formula & space group & system & functional & remark & result & lab value \\
\hline
AuI & C2/m & - & SCAN0 & - & theoretical lowest direct band-gap energy E$_{dir}$ 3.070 eV & - \\
orthorhombic CdZn$_{4}$S$_{4}$Se & Imm2 & - & HSE06 & - & theoretical lowest direct band-gap energy E$_{dir}$ 2.661 eV & - \\
triclinic CsBr$_{3}$ & P$\bar{1}$ & - & evGW0@r2SCAN & - & theoretical lowest direct band-gap energy E$_{dir}$ 4.623 eV & - \\
rhombohedral KNbO3 & R3m & +1% biaxial strain in the (11-20) plane & GW (G₀W₀@HSE06) & - & theoretical lowest direct band-gap energy E$_{dir}$ 5.235 eV & - \\
tetragonal Zn$_{2}$SiO$_{4}$ & I$\bar{4}$2m & - & LDA & - & theoretical lowest direct band-gap energy E$_{dir}$ 3.266 eV & Zn2SiO4 (willemite, R-3): band gap 5.4 eV \\
tetragonal SiS$_{2}$ & - & under biaxial strain of +0.8% in the (001) plane & GW (G₀W₀@r2SCAN) & - & theoretical lowest direct band-gap energy E$_{dir}$ 4.894 eV & - \\
rhombohedral In$_{2}$GaAl$_{2}$Sb$_{5}$ & R3m & at p = 1 GPa & HLE17 & doubtful: the gap is so narrow that the bands may be crossed or inverted & theoretical lowest direct band-gap energy E$_{dir}$ 0.063 eV & - \\
rhombohedral Zn$_{3}$Ga$_{2}$Se$_{6}$ & R3 & +2% axial strain along [0001] at fixed cross-section & HSE06 & - & theoretical lowest direct band-gap energy E$_{dir}$ 2.226 eV & - \\
triclinic Mg$_{4}$Cd$_{2}$TeSe$_{5}$ & P1 & under uniaxial strain of +1% in the [001] direction & TPSSh & - & theoretical lowest direct band-gap energy E$_{dir}$ 2.544 eV & - \\
rhombohedral CaY$_{2}$SnO$_{6}$ & R3 & under biaxial strain of +1.5% in the (10$\bar{1}$0) plane & GW (G₀W₀@PBE) & - & theoretical lowest direct band-gap energy E$_{dir}$ 5.271 eV & - \\
trigonal Ba$_{2}$MgH$_{6}$ & P$\bar{3}$m1 & - & DD-PBE0 & - & theoretical lowest direct band-gap energy E$_{dir}$ 4.531 eV & - \\
trigonal Ga$_{2}$B$_{4}$As$_{3}$Bi$_{3}$ & P3m1 & - & ωB97X & - & theoretical lowest direct band-gap energy E$_{dir}$ 4.548 eV & - \\
c-BP & - & under biaxial strain of -2.4% in the (111) plane & GW (G₀W₀@PBE) & - & theoretical lowest direct band-gap energy E$_{dir}$ 3.862 eV & BP (F-43m): smallest direct gap 4.25 eV (film, photo- and electroreflectance) \\
tetragonal CaAg$_{2}$SnSe$_{4}$ & I$\bar{4}$ & - & HSE06 & - & theoretical lowest direct band-gap energy E$_{dir}$ 1.595 eV & - \\
trigonal Al$_{6}$P$_{2}$AsSb$_{3}$ & P3m1 & under biaxial strain of -3% in the (11$\bar{2}$0) plane & HISS & - & theoretical lowest direct band-gap energy E$_{dir}$ 0.935 eV; E$_{strain}$ 21.32 meV/atom; mean biaxial stress (tension positive) -4.596 GPa & - \\
bismuthinite (Bi$_{2}$S$_{3}$) & Pnma & under biaxial strain of +1.5% in the (100) plane & sX-LDA & - & theoretical lowest direct band-gap energy E$_{dir}$ 1.718 eV & Bi2S3 (Pnma): smallest direct gap 1.7 eV (electrodeposited film) \\